Simulation summary

PET-OMAD-S (machine-learned potential) run on GaZnSc2 in Fm-3m finished: mean atomic volume = 18.0 Å³ per atom
DFT-PBEsol run on HPbOI in Pnma finished: mean atomic volume = 21.0 Å³ per atom; vs expt.: volume 21.56 Å³/atom (diffraction)
vdW-DF2 run on Ga2InBNP3 in P1 finished: mean atomic volume = 18.2 Å³ per atom
DFT-PBEsol run on AlBaAs2O8 in P-3m1 finished: mean atomic volume = 14.7 Å³ per atom
DFT-r2SCAN run on Al2Ga3N3As2 in Cm finished: mean atomic volume = 14.9 Å³ per atom
optPBE-vdW run on HfTiCrIr in I4/mmm finished: mean atomic volume = 15.8 Å³ per atom
PET-OMAD-S (machine-learned potential) run on PdLaCd in P-62m finished: mean atomic volume = 23.0 Å³ per atom
SCAN run on Zr3HfO in Pm-3m finished: mean atomic volume = 18.4 Å³ per atom
WC run on CaN6 in Fddd finished: mean atomic volume = 13.2 Å³ per atom
MACE-MPA-0 (machine-learned potential) run on TaNa2CsSe2S2 in Fmm2 finished: mean atomic volume = 32.5 Å³ per atom
PET-OMAD-S (machine-learned potential) run on GaCuPt2 in Fmmm finished: mean atomic volume = 13.7 Å³ per atom
PET-OMAD-S (machine-learned potential) run on Cu2CaSi in R-3m finished: mean atomic volume = 17.5 Å³ per atom
SevenNet-0 (machine-learned potential) run on Ni2AuSn2Sb2 in R-3m finished: mean atomic volume = 20.7 Å³ per atom
MACE-MPA-0 (machine-learned potential) run on Zn4AgPd5 in P4/mmm finished: mean atomic volume = 14.9 Å³ per atom
r²SCAN+rVV10 run on Cu2Rh3CoMo2 in C222 finished: mean atomic volume = 13.0 Å³ per atom
optB88-vdW run on In2GaScN4 in Pm finished: mean atomic volume = 14.7 Å³ per atom
PET-MAD-S 1.6 (machine-learned potential) run on BiSc2Y2Te3 in Cmmm finished: mean atomic volume = 28.0 Å³ per atom
DFT-r2SCAN run on HgCdAg4Si2Se2Te6 in Cm finished: mean atomic volume = 30.0 Å³ per atom
DFT-r2SCAN run on Mg2Cd2AsSe2I in P1 finished: mean atomic volume = 29.8 Å³ per atom
DFT-PBEsol run on BaIn3Bi2 in C2/m finished: mean atomic volume = 31.3 Å³ per atom
rev-vdW-DF2 run on Al4Ga4TeSe3S4 in P3m1 finished: mean atomic volume = 24.2 Å³ per atom
PET-OMAD-S+D3(BJ) (machine-learned potential) run on As4S3Te3 in Cm finished: mean atomic volume = 22.2 Å³ per atom
PET-OMAD-S+D3(BJ) (machine-learned potential) run on Al2InSb3 in Cmc21 finished: mean atomic volume = 29.7 Å³ per atom
r²SCAN+D3(BJ) run on HfS2Cl2 in C2/m finished: mean atomic volume = 22.8 Å³ per atom
rev-vdW-DF2 run on WNb3S8 in R-3m finished: mean atomic volume = 19.0 Å³ per atom
vdW-DF-cx run on Au3Na2KP2 in R-3m finished: mean atomic volume = 23.2 Å³ per atom
PET-OMat-S (machine-learned potential) run on Pt8Sr2Sb5P7 in P1 finished: mean atomic volume = 20.6 Å³ per atom
DFT-PBEsol run on CdTlSb in Pnma (remark: doubtful: it relaxed to a cell whose proportions differ from the given one's by over 8%) finished: mean atomic volume = 27.8 Å³ per atom; vs expt.: volume 28.34 Å³/atom (diffraction)
PET-OMAD-S (machine-learned potential) run on In4Rh5Zr in P4/mmm finished: mean atomic volume = 16.5 Å³ per atom
DFT-PBEsol run on HgIn4P4S in R3m finished: mean atomic volume = 25.4 Å³ per atom
DFT-r2SCAN run on HfGe in Fm-3m finished: mean atomic volume = 19.9 Å³ per atom
DFT-r2SCAN run on Fr2NiCl6 in Fm-3m finished: mean atomic volume = 31.6 Å³ per atom